DFT results

Measurements on BaCO3 (Pnma) at ambient pressure find a volume of 15.23 Å³/atom (298 K, diffraction). monoclinic barium carbonate (space group P21/m) (at 8 GPa) was studied in DFT (r2SCAN), where its cell volume per atom equals 12.1 Å³/atom.

Experiment gives ScKS2 (R-3m) a volume of 22.76 Å³/atom (292 K, diffraction). ScKS2 (space group R-3m) was studied in DFT-LDA, where its cell volume per atom equals 21.5 Å³/atom.